DFT results

Q: What does HSE06 give for Nb₂Mo in I4/mmm?
A: The mean density of states in a window of roughly ±0.2 eV centred on EF is 0.764 states/eV per atom and the mean Fermi speed is 6.024 10⁵ m/s.

Task: estimate the r2SCAN50 result for PbZn3TeSe2S in Pm.
Answer: formation energy referenced to the Pm phases of PbZn₃TeSe₃ and PbZn₃TeS₃ -10.71 meV per atom

Task: estimate the PBEsol result for AgCuIn2 in Amm2.
Answer: speed of sound (longitudinal, polycrystalline) 3.517 km/s, polycrystalline shear wave velocity 1.586 km/s and elastic-constant Debye temperature TD 200.4 K

Q: What does HSE06 give for LaLuS₃ in Pnma (remark: without LO-TO splitting)?
A: The top zone-centre optical mode is 348 cm⁻¹.

Task: estimate the PBEsol result for Ag₂CdGeSe₂Te₂ in C2 ([010] axis strained by +1%, remaining dimensions unchanged).
Answer: lowest optical phonon frequency at Γ (imaginary shown as negative) 28.80 cm⁻¹

Q: What does HSE06 give for Al₃PAsSb in Cm?
A: The calculated minimum direct band gap is 1.487 eV.

Q: What does PBEsol+D3(BJ) give for 1T-SnSe2 in P-3m1 (+3% biaxial strain in the (0001) plane)?
A: The calculated minimum direct band gap is 0.279 eV.
Experimentally, unstrained SnSe2 (CdI2 type, P-3m1) has a smallest direct gap of 1.97 eV (single crystal, 77 K, allowed direct transitions, optical absorption edge).

Task: estimate the PET-OMAD-S (machine-learned potential) result for ScSe in P6̄m2.
Answer: elastic constant C44 63.37 GPa, Poisson's ratio from the Hill-averaged bulk and shear moduli 0.221, speed of sound (longitudinal, polycrystalline) 5.562 km/s, polycrystalline shear wave velocity 3.329 km/s and elastic-constant Debye temperature TD 405.3 K

Q: What does PBEsol give for MnCoNi₄ in Pmm2?
A: The average volume per atom is 10.6 Å³/atom.

Task: estimate the HISS result for CaZr₂Pd₂ in I4/mmm (remark: without LO-TO splitting).
Answer: top zone-centre optical mode 214 cm⁻¹

Q: What does PBEsol give for SrAl2Te4 in Cccm?
A: The hole effective mass (harmonic mean over directions) is 0.304 mₑ, the Voigt–Reuss–Hill shear modulus is 16.89 GPa, the aggregate Young's modulus Y (VRH) is 41.92 GPa, the Poisson's ratio from the Hill-averaged bulk and shear moduli is 0.241 and the speed of sound (longitudinal, polycrystalline) is 3.206 km/s.

Task: estimate the r2SCAN result for K₂Po in I4/mmm.
Answer: static k value 5.9

Q: What does PET-MAD-S 1.6 (machine-learned potential) give for stannite-type Cu₂HgGeS₄?
A: The average volume per atom is 19.9 Å³/atom.
Experimentally, Cu2HgGeS4 (I-42m) has a volume of 19.84 Å³/atom (diffraction).

Q: What does PBEsol give for ZnCdS₂ in P4/mmm (remark: doubtful: the cell and its end members may not have kept one structure)?
A: The formation energy referenced to the Fm3̄m phases of CdS and ZnS is 56.07 meV per atom.

Task: estimate the PBEsol result for Ti3N4 in R-3m (remark: without LO-TO splitting).
Answer: top zone-centre optical mode 709 cm⁻¹

Task: estimate the PBEsol result for Hg₂SiGeP₄ in I4̄.
Answer: hole effective mass (harmonic mean over directions) 0.135 mₑ, Voigt–Reuss–Hill shear modulus 40.75 GPa, aggregate Young's modulus Y (VRH) 104.5 GPa, elastic constant C11 118.1 GPa and elastic constant C12 60.44 GPa

Task: estimate the PBEsol result for RbGaIn₂Cl₆ in R3.
Answer: elastic constant C44 4.50 GPa

Task: estimate the PET-MAD-S 1.6+D3(BJ) (machine-learned potential) result for AuGaTe₂ in I4̄2d (keeping the AuInTe₂ lattice) (remark: without LO-TO splitting).
Answer: top zone-centre optical mode 167 cm⁻¹

Q: What does HISS give for Zr₃O₄ in I4/mmm?
A: The mean density of states in a window of roughly ±0.2 eV centred on EF is 0.169 states/eV per atom.

Task: estimate the r2SCAN+rVV10 result for MgSc₂HfO₆ in R3 (remark: doubtful).
Answer: electron effective mass 2.21 mₑ

Task: estimate the r2SCAN+SOC result for Li₂GeSSe₂ in Imm2.
Answer: calculated minimum direct band gap 0.685 eV

Q: What does TASK give for Sc₂S₂Se in Immm (remark: doubtful)?
A: The hole effective mass (harmonic mean over directions) is 0.387 mₑ.

Q: What does LDA give for Ba₂SrB₂O₆ in R3̄m?
A: The average volume per atom is 14.3 Å³/atom.

Q: What does HSE06 give for Mo2TaVC2 in Cm?
A: The mean density of states in a window of roughly ±0.2 eV centred on EF is 0.394 states/eV per atom.

Q: What does LDA give for Sc₂OS in R3̄m?
A: The mean density of states in a window of roughly ±0.2 eV centred on EF is 0.220 states/eV per atom and the mean Fermi speed is 2.901 10⁵ m/s.

Q: What does HSE06 give for Ta3Nb5Pt2 in Amm2?
A: The mean density of states in a window of roughly ±0.2 eV centred on EF is 0.851 states/eV per atom.

Q: What does mBEEF give for RbN₃ in R3̄m?
A: The electron effective mass is 0.90 mₑ.

Task: estimate the EAM (force field) result for Ti₂PtPd in Cmmm.
Answer: Voigt–Reuss–Hill shear modulus 32.49 GPa, aggregate Young's modulus Y (VRH) 90.78 GPa, Poisson's ratio from the Hill-averaged bulk and shear moduli 0.397, speed of sound (longitudinal, polycrystalline) 4.338 km/s, polycrystalline shear wave velocity 1.793 km/s and elastic-constant Debye temperature TD 238.2 K

Q: What does M05-2X give for CsNaMg₂Sb₂ in P4mm?
A: The calculated minimum direct band gap is 3.475 eV.

Q: What does optPBE-vdW give for InAlGa₃PAs₄ in Cm (remark: doubtful: it includes the strain energy of another functional's geometry)?
A: The formation enthalpy is -0.36 eV per atom.

Q: What does HSE06 give for Ti₂NiSi₂ in P4/mbm (remark: without LO-TO splitting)?
A: The top zone-centre optical mode is 488 cm⁻¹.

Task: estimate the BEEF-vdW result for Zr₂TiTe₆ in P3̄m1.
Answer: mean density of states in a window of roughly ±0.2 eV centred on EF 0.411 states/eV per atom